Computed values

r²SCAN run on Fe4Al3Si (No. 139) finished: largest local moment = 1.78 Bohr magnetons, μ_0M_s = 0.00 T, absolute DOS spin polarization at EF = 0.00 %, lowest energy among non-FM spin configurations, referenced to FM = -36 meV per magnetic atom
r²SCAN run on Hf4BN3 (No. 221), dilute Cr impurity finished: solution enthalpy ΔH_sol of chromium = 2.37 eV, Cr solution enthalpy at saturation = 2.37 eV, misfit volume of Cr = -4.7 Å^3
the study of doping limits (r²SCAN, against HSE06's band edges) run on pyrite-type magnesium ditelluride finished: n-type Fermi-level limit below EC = 0.51 eV, Fermi-level limit for hole doping, measured upward from the top of the valence band = 0.00 eV, minimum of the electron and hole doping limits = 0.00 eV
the study of adsorption in BEEF-vdW (on RPBE's structures) run on Sc3ZrO (1 0 0) surface (No. 123), slab: large finished: BEEF-vdW ensemble uncertainty in the H adsorption energy = 0.14 eV
r²SCAN run on Hf4N (No. 221) finished: cell volume per atom = 18.2 Å^3/atom
HSE run on Ba2Cu2CoO2S2 (I4/mmm) finished: theoretical smallest valence-to-conduction band separation at the same k-point = 2.36 eV
the study of doping limits (r²SCAN, against HSE06's band edges) run on CuNbO3 (No. 12) finished: n-type Fermi-level limit below EC = 0.86 eV, Fermi-level limit for hole doping, measured upward from the top of the valence band = 0.82 eV
r²SCAN+rVV10 run on SbSi2Te4 (No. 12) finished: net magnetic moment μ = 0.00 μ_B/atom
r²SCAN+D4 run on As2Te2Se (C2/m) finished: ΔEf = -0.05 eV per atom
r²SCAN+rVV10 run on 2H-TaS2 (P63/mmc) finished: ΔEf = -1.21 eV per atom; vs expt.: formation enthalpy -354 kJ/mol, or -1.223 eV/atom (powder, Kubaschewski's thermochemical tables)
r²SCAN run on 8H-carborundum (11-21) surface (remark: may be polar) finished: surface energy γ = 3.39 J/m2; vs expt.: SiC (phase not stated): mean surface energy 2.8 J/m² (ceramic)
r²SCAN run on NbMoN2 (No. 59) finished: modulus of rigidity = 185 GPa, E-modulus = 472 GPa
DD-RSH-CAM with spin-orbit coupling run on In6WO12 (No. 148) finished: theoretical E_gap = 4.57 eV
r²SCAN+U run on IrVO5 (No. 15) finished: net magnetic moment μ = 0.00 μ_B/atom
r²SCAN+rVV10 run on AgCu2SbSe4 (No. 82) finished: bulk modulus K = 63 GPa
the study of a defect (r²SCAN+rVV10, against HSE06's band edges) run on Hg2SiS4 (No. 82), substitutional phosphorus on the sulfur site finished: defect formation enthalpy at mid-gap EF under the growth conditions most favourable to the defect = 1.16 eV
RPBE run on Zr2NiGa3 (2 0 -1) surface (No. 8) finished: ΔE_H (RPBE) = -0.34 eV
r²SCAN run on MgZrO3 (I4/mcm), (211) surface (remark: perhaps lowered by a distortion) finished: surface energy γ = 0.08 J/m2
r²SCAN run on V5GeSi2 (No. 69) finished: bulk modulus K = 168 GPa
r²SCAN+rVV10 run on MgCdTeS (No. 160) finished: bulk modulus K = 47 GPa
r²SCAN+rVV10 run on TlNbOI4 (C2) finished: net magnetic moment μ = 0.00 μ_B/atom
r²SCAN+rVV10 run on TaNb3In2C2 (No. 156) finished: bulk modulus K = 179 GPa
r²SCANh run on AgZn7In16O32 (No. 215) finished: ΔEf = -1.69 eV per atom
r²SCAN run on CsZr2(AsO4)3 (No. 167) finished: cell volume per atom = 16.5 Å^3/atom